We ran r2SCAN+D3(BJ)-ATM on ZnAl2SnO6 in R3 and found that its computed bandgap is 3.4 eV.
When Cu3CdZn2Te6 in P3m1 is calculated with HSE, the computed bandgap is 0.0 eV.
Experimentally, unstrained AlN (zincblende, F-43m) has a band gap of 5.4 eV (298 K). We ran HSEsol on AlN in F-43m (-3% uniaxial strain along [110]) and found that its computed bandgap is 4.3 eV.
We ran rev-vdW-DF2 on BaSr2Mg in Fm-3m and found that its computed bandgap is 0.0 eV.
When TiMo in Cmmm is calculated with SCAN+rVV10, the computed bandgap is 0.0 eV.
When Ti3Mn2Fe in P4/mmm is calculated with optB88-vdW+SOC, the computed bandgap is 0.0 eV.
We ran HSE on Ti4BN3 in R-3m and found that its computed bandgap is 0.0 eV.
We ran HSE12s on Cu7Ga in Fm-3m and found that its computed bandgap is 0.0 eV.
When MoGaSb in I4mm is calculated with vdW-DF, the computed bandgap is 0.0 eV.
When NbRu3Si4 in R3 is calculated with HISS, the computed bandgap is 0.0 eV.
We ran HISS on ordered In0.5Ga0.5AlO3 in R-3 (-1% uniaxial strain along [0001]) and found that its computed bandgap is 6.2 eV.
We ran optB88-vdW on Cd3N2 (cadmium nitride) in P-3m1 and found that its computed bandgap is 0.0 eV.
We ran HSE on YAuZn2Ge in I4mm and found that its computed bandgap is 0.0 eV.
We ran HSE on LaNiSb in F-43m (on the lattice of LuNiSb) and found that its computed bandgap is 0.8 eV.
We ran OFR2 on RuNi2Cu in P-6m2 and found that its computed bandgap is 0.0 eV.
In the lab, unstrained Sb2Te3 (R-3m) shows a band gap of 0.28 eV. We ran HSEsol on rhombohedral Sb2Te3 in R-3m (+2.4% shear strain between [11-20] and [0001]) and found that its computed bandgap is 0.4 eV.